trigonal MgHg2Zn3Te6 (P3m1) was studied in PET-OMAD-S+D3(BJ) (machine-learned potential), where its V/N equals 29.9 Å3/atom.
Within r2SCAN, tetragonal K2MnH5 (P4/mmm) (remark: not the ground state; doubtful: it relaxed to a cell whose proportions differ from the given one's by over 8%) is found to have a V/N of 16.1 Å3/atom.
Within PBEsol, InGa2N3 (Imm2) (at 5 GPa) is found to have a V/N of 12.3 Å3/atom.
Within vdW-DF2, tetragonal AgCuHgSnS4 (I-4) (+0.5% biaxial strain in the (100) plane) is found to have a V/N of 26.0 Å3/atom.
rhombohedral SrI2 (R-3m) was studied in BEEF-vdW, where its V/N equals 50.7 Å3/atom. Experimentally, SrI2 (Pbca) has a volume of 41.45 Å³/atom (diffraction).
Within LDA, orthorhombic AgAuCuZn (Pmmm) is found to have a V/N of 14.0 Å3/atom.
Within r2SCAN, sphalerite-type CdSe (+2% uniaxial strain along [110]) is found to have a V/N of 29.1 Å3/atom. Experimentally, unstrained CdSe (P63mc) has a volume of 28.05 Å³/atom (diffraction).
orthorhombic Na2GeClBr3 (Immm) was studied in BEEF-vdW, where its V/N equals 31.9 Å3/atom.
Within GFN1-xTB (tight binding), monoclinic Mo3S4SeTe (Cm) (remark: doubtful: it relaxed to a cell whose proportions differ from the given one's by over 8%) is found to have a V/N of 18.5 Å3/atom.
cubic TiAuGa (F-43m) was studied in r2SCAN, where its V/N equals 18.5 Å3/atom.
monoclinic Rb2NaLiZn2O4 (Cm) was studied in r2SCAN, where its V/N equals 15.1 Å3/atom.
Within MACE-MPA-0 (machine-learned potential), Ca4HfGe3O12 (P-1) is found to have a V/N of 11.3 Å3/atom.
Within HSE06, orthorhombic NbRuMo4 (Cmmm) is found to have a V/N of 15.4 Å3/atom.
rhombohedral CdMg3Te4 (R3m) was studied in AM05, where its V/N equals 34.0 Å3/atom.
Within vdW-DF3-opt1, TaMo2N (C2/m) is found to have a V/N of 13.4 Å3/atom.
tetragonal Ru5Ni (P4/mmm) was studied in HSE06, where its V/N equals 12.8 Å3/atom.
Within B3LYP+SOC, CsCuC2 (P4/mmm) is found to have a V/N of 30.2 Å3/atom.
tetragonal NaCa2BiO (P4/mmm) was studied in WC, where its V/N equals 21.6 Å3/atom.
hexagonal W3Te4 (P63/m) (-1.5% uniaxial strain along [1-100]) was studied in r2SCAN, where its V/N equals 24.3 Å3/atom.
monoclinic Y2Hf2O7 (C2/m) was studied in MACE-MPA-0 (machine-learned potential), where its V/N equals 16.6 Å3/atom.
Within PBEsol0+SOC, Cd3Hg2Te5 (I-4m2) is found to have a V/N of 33.7 Å3/atom.
LaHg3Al (I4mm) (+0.5% biaxial strain in the (001) plane) was studied in HSE06, where its V/N equals 24.3 Å3/atom.
β-Sn (+0.5% uniaxial strain along [001]) was studied in PBEsol, where its V/N equals 26.9 Å3/atom. When unstrained Sn (I41/amd) is measured, the volume is 27.06 Å³/atom (298 K, diffraction).
tetragonal LaRu2AsP (I4mm) was studied in LDA, where its V/N equals 17.3 Å3/atom.